We ran PBE+D3(BJ) on an atomically thin sheet of monoclinic PdTaNbS6 (space group Cm, monoclinic) (1 layer thick) and found that its work function is 5.51 eV.
When Sc substituting for Li in Li (space group P-3m1) (1 in 72) is calculated with DFT (PBEsol), the density of states within about 0.4 eV of the Fermi level is 0.503 states/eV per atom.
When an atomically thin sheet of ordered InSbTe1.5Se1.5 is calculated with DFT (PBE) (remark: doubtful), the electron affinity is 4.81 eV.
We ran DFT (PBE) on the (010) surface of SnGeO4 (space group Cmmm) (6.6 Å film) and found that its surface energy is 0.81 J/m².
When the (100) surface of HfZrO4 (space group P21) (10.1 Å film) is calculated with DFT (PBEsol), the ionization energy is 7.28 eV.
We ran PET-OMAD-S+D3(BJ) (machine-learned potential) on monoclinic Bi2Sb4Te9 (space group C2/m, monoclinic) and found that its bulk modulus is 45 GPa.
When hexagonal TaN (space group P-62m, hexagonal) is calculated with DFT (PBEsol), the volume is 11.2 Å³ per atom. Experiment gives it a volume of 11.34 Å³/atom (diffraction).
We ran DFT (r2SCAN) on the (100) surface of Ta2O5 (space group Cmmm) (3.9 Å film) and found that its surface energy is 0.67 J/m².